First-principles data

Sr3Ga2O6 [I4/mmm] / vdW-DF / electron effective mass: 0.30 m_0
orthorhombic MgSiN2 [Pna21], +0.8% uniaxial deformation along [001] / HSE06 / calculated electronic band gap: 5.6 eV; vs measured: unstrained MgSiN2 (wurtzite-type superstructure, orthorhombic, Pna21): band gap = 5.6 eV (powder, X-ray absorption and emission spectroscopy)
C10H10Ru [Pnma], +4.5% shear strain between [100] and [001] / HSE06+D3 / avg. NN distance r_NN: 1.131 Å / minimum first-shell distance around Ru: 2.168 Å / longest Ru–X distance (X = first-shell neighbor): 2.179 Å
In2S2Se [I41md] / LDA (remark: doubtful: it includes the strain energy of another functional's geometry) / E_f: -0.6 eV per atom